DFT results

| Compound | Symmetry | System | lab value | Functional | Computed energy band gap [eV] |
|---|---|---|---|---|---|
| cadmium(II) oxide | Fm-3m, #225 | -1.5% [001] uniaxial strain | CdO (Fm-3m): optical gap = 2.29 eV (polycrystal, direct, Burstein-shifted, electron concentration 0.9 to 1.6e20 cm-3, photocurrent quantum yield spectra) | SCAN | 0.00 |
| MgRuIn | Amm2, #38 | ε_biax = -3.6% in the (001) plane | - | hybrid DFT (HSE06) | 0.00 |
| HfSn2ZrS8 | C2/m, #12 | - | - | HSE12s | 1.24 |
| Ba2MnO3 | P-3m1, #164 | - | - | HSE03 | 2.48 |
| C2H6O6 | P21/c, #14 | external pressure of 6 GPa | - | HSE06+D3 | 5.43 |
| Zr3NbAl2C2 | P-3m1, #164 | P-3m1-ordered, unlike-pair fraction 17% | - | MS0 | 0.00 |
| C2H7N3S2 | P-1, #2 | - | - | DFT (LDA) | 1.40 |
| cotunnite-type tin(II) chloride | - | relaxed from Pnma | band gap = 3.9 eV (300 K, diffuse reflectance) | HSE06@PBE | 3.87 |